formula  space group  case  method  remark  result  observed
SrPdRhGe2  I-4m2  -  DFT-HSE06  without LO-TO splitting  highest Γ-point phonon frequency 221 cm⁻¹  -
Pb4Ge3Si3  Imm2, no. 44  -  r2SCAN+rVV10  -  D(E) averaged from about 0.2 eV below to about 0.2 eV above E_F 0.126 states/eV per atom  -
Sn2AgSb  R3m, no. 160  -  BEEF-vdW  -  D(E) averaged from about 0.2 eV below to about 0.2 eV above E_F 0.494 states/eV per atom; mean magnitude of the group velocity on the Fermi surface 8.319 10⁵ m/s  -
Ga2InCd3P3Se3  Cm, no. 8  -  PET-OMAD-S (machine-learned potential)  -  cell volume per atom 25 Å3/atom  -
TiMo3Se2Te6  P3m1  +2% uniaxial strain along [1-100], other dimensions held  DFT-HSE06  -  D(E) averaged from about 0.4 eV below to about 0.4 eV above E_F 0.123 states/eV per atom  -
NiAu3In8  Pm-3m  -  DFT (LDA)  -  cell volume per atom 21 Å3/atom  -
GaTl2In3Pd6  Cmmm, no. 65  -  SevenNet-l3i5 (machine-learned potential)  without LO-TO splitting  highest Γ-point phonon frequency 191 cm⁻¹  -
NaLaSn2O6  R3  -  SCAN+rVV10  -  ΔH_f -2.4 eV/atom  -
orthorhombic VInO4  -  -  PET-OMAD-S (machine-learned potential)  -  cell volume per atom 14 Å3/atom  volume = 13.53 Å³/atom (diffraction)
CN  Pnnm, no. 58  -  optB88-vdW  -  lowest optical-branch frequency at the BZ center (negative for an imaginary mode) 302.1 cm⁻¹  -
C15 TiCo2  Fd-3m  +1% biaxial strain in the (110) plane  DFT-HSE06  -  cell volume per atom 12 Å3/atom  unstrained TiCo2 (Fd-3m): volume = 12.55 Å³/atom (diffraction)
Y4NiCu3  P4/mmm  -  DFT-r2SCAN  -  cell volume per atom 20 Å3/atom  -
wurtz-stannite ZnAg2SiS4  -  -  DFT-PBEsol  -  ΔH_f -0.5 eV/atom  -
Zn2CdMgTe2S2  P2, no. 3  -  WC  -  ΔH_f -0.7 eV/atom  -
SO3  Pnma  -  HSE12s+SOC  doubtful: it relaxed to a cell whose proportions differ from the given one's by over 8%  calculated lowest direct band-gap energy E_dir 2.960 eV  -
AgCuLaGe2  I-4m2, no. 119  -  PET-OMat-S (machine-learned potential)  -  elastic tensor component C44 51.87 GPa; polycrystalline Poisson's ratio ν (Hill average) 0.273; longitudinal sound velocity v_l (polycrystalline) 4.370 km/s; transverse wave speed c_T in a polycrystalline solid 2.444 km/s; elastic-constant Debye temperature T_D 299.1 K  -